Ir3Ni (space group P-6m2, No. 187) / PET-OMAD-S (machine-learned potential) / mean atomic volume 13 Å³/atom
TiP-type zirconium monoarsenide (space group P63/mmc, No. 194), under 4 GPa pressure / DFT-PBEsol / mean atomic volume 19 Å³/atom; vs lab value: ZrAs (P63/mmc) at ambient pressure: volume = 20.16 Å³/atom (diffraction)
C15 TaV2 (space group Fd-3m, No. 227), +3% (001) biaxial strain / DFT-PBEsol / mean atomic volume 15 Å³/atom; vs lab value: unstrained TaV2 (Fd-3m): volume = 15.29 Å³/atom (diffraction)
Ir2N (space group Fm-3m, No. 225) / MACE-MPA-0 (machine-learned potential) / mean atomic volume 12 Å³/atom
lutetium niobate (space group I41/amd, No. 141) / DFT (LDA) / mean atomic volume 13 Å³/atom
titanium (space group P6/mmm, No. 191) / EAM (force field) / mean atomic volume 18 Å³/atom; vs lab value: Ti (P63/mmc): volume = 17.66 Å³/atom (diffraction)
B2AlSb3 (space group I-4m2, No. 119) / PET-MAD-S 1.6+D3(BJ) (machine-learned potential) / mean atomic volume 21 Å³/atom
matlockite-type SrFCl (space group P4/nmm, No. 129) / vdW-DF-C09 / mean atomic volume 19 Å³/atom; vs lab value: volume = 19.74 Å³/atom (diffraction)
Ti2AlC MAX phase (space group P63/mmc, No. 194) / DFT-PBE / mean atomic volume 14 Å³/atom
Sn2GeSi (space group P-4m2) / SevenNet-l3i5 (machine-learned potential) / mean atomic volume 28 Å³/atom
MoVC2 (space group P-3m1) / PET-OMAD-S (machine-learned potential) / mean atomic volume 10 Å³/atom
LiPN2 (space group I-42d, No. 122), under 15 GPa pressure / PET-OMat-S (machine-learned potential) / mean atomic volume 9 Å³/atom; vs lab value: LiPN2 (I-42d) at ambient pressure: volume = 9.31 Å³/atom (diffraction)
ZrPtGe (space group F-43m, No. 216), +2% (111) biaxial strain / DFT-PBE / mean atomic volume 20 Å³/atom; vs lab value: unstrained ZrPtGe (Pnma): volume = 16.91 Å³/atom (295 K, diffraction)
wurtzite magnesium selenide (space group P63mc, No. 186) / PBE+D3(BJ) / mean atomic volume 26 Å³/atom
CaAl2Si2-type BaCd2As2 (space group P-3m1, No. 164) / DFT-PBEsol / mean atomic volume 27 Å³/atom
BN (space group F-43m), +2.4% uniaxial strain along [001] / PET-OMat-S (machine-learned potential) / mean atomic volume 6 Å³/atom; vs lab value: unstrained BN (F-43m): volume = 5.91 Å³/atom (diffraction)
TaHfWC3 (space group I4mm, No. 107) / DFT-PBEsol / mean atomic volume 11 Å³/atom
TiNbC (space group R3m, No. 160) / DFT-r2SCAN / mean atomic volume 14 Å³/atom
NbVFe2Sb2 (space group P-4m2, No. 115) / PET-OMAD-S (machine-learned potential) / mean atomic volume 16 Å³/atom
CaZn2Sb2 (space group P-3m1, No. 164) / DFT-r2SCAN / mean atomic volume 26 Å³/atom; vs lab value: volume = 25.50 Å³/atom (diffraction)
Mo (space group Im-3m), at 5 GPa / DFT-PBE / mean atomic volume 15 Å³/atom; vs lab value: Mo (Im-3m) at ambient pressure: volume = 15.58 Å³/atom (diffraction)
Ruddlesden-Popper Sr2TiO4 (space group I4/mmm), -1% biaxial strain in the (001) plane / rigid-ion Morse (force field) / mean atomic volume 14 Å³/atom; vs lab value: unstrained Sr2TiO4 (I4/mmm): volume = 13.58 Å³/atom (diffraction)
bcc potassium, [110] axis strained uniaxially by +1% / DFT-PBEsol / mean atomic volume 71 Å³/atom; vs lab value: unstrained K (Im-3m): volume = 71.77 Å³/atom (66 K, diffraction)
niningerite (magnesium sulfide) / rev-vdW-DF2 / mean atomic volume 18 Å³/atom; vs lab value: volume = 17.61 Å³/atom (diffraction)